Q: What does rSCAN give for zinc blende boron phosphide [F4̄3m]?
A: The mean atomic volume is 12 Å³/atom.
Measurements on it find a volume of 11.77 Å³/atom (diffraction).

Q: What does PBE give for NaNCO [R3m]?
A: The mean atomic volume is 15 Å³/atom.
As measured, NaNCO (R3m) has a volume of 13.93 Å³/atom (diffraction).

Q: What does PBEsol give for anatase TiO2 [I41/amd]?
A: The mean atomic volume is 11 Å³/atom.
Measurements on it find a volume of 11.37 Å³/atom (298 K, diffraction).

Q: What does MACE-MPA-0 (machine-learned potential) give for BInNSb [R3m]?
A: The mean atomic volume is 18 Å³/atom.

Q: What does PET-OMAD-S (machine-learned potential) give for rock salt potassium chloride [Fm3̄m]?
A: The mean atomic volume is 30 Å³/atom.
In experiments on it, the volume is 30.94 Å³/atom (diffraction).

Task: estimate the LDA result for AsCa₂I [R3̄m].
Answer: mean atomic volume 29 Å³/atom
Experimentally, it has a volume of 31.10 Å³/atom (diffraction).

Q: What does PW91 give for rhombohedral BaTiO3 [R3m] (at 7.5 GPa)?
A: The mean atomic volume is 13 Å³/atom.
In experiments on BaTiO3 (R3m) at ambient pressure, the volume is 12.83 Å³/atom (diffraction).

Q: What does r2SCAN give for BCZr₂ [P3̄m1]?
A: The mean atomic volume is 14 Å³/atom.

Task: estimate the LAK result for c-boron nitride.
Answer: mean atomic volume 6 Å³/atom
In experiments on BN (F-43m), the volume is 5.91 Å³/atom (diffraction).

Task: estimate the LDA result for LaMg3 [Fm-3m].
Answer: mean atomic volume 25 Å³/atom
In experiments on it, the volume is 26.16 Å³/atom (diffraction).

Task: estimate the GFN1-xTB (tight binding) result for wurtzite Si₀.₅Ge₀.₅ [P6₃mc] ((0001) biaxial strain, ε = -2.4%).
Answer: mean atomic volume 22 Å³/atom

Q: What does PET-OMAD-S (machine-learned potential) give for Hf3ZrN4 [Pm-3m]?
A: The mean atomic volume is 11 Å³/atom.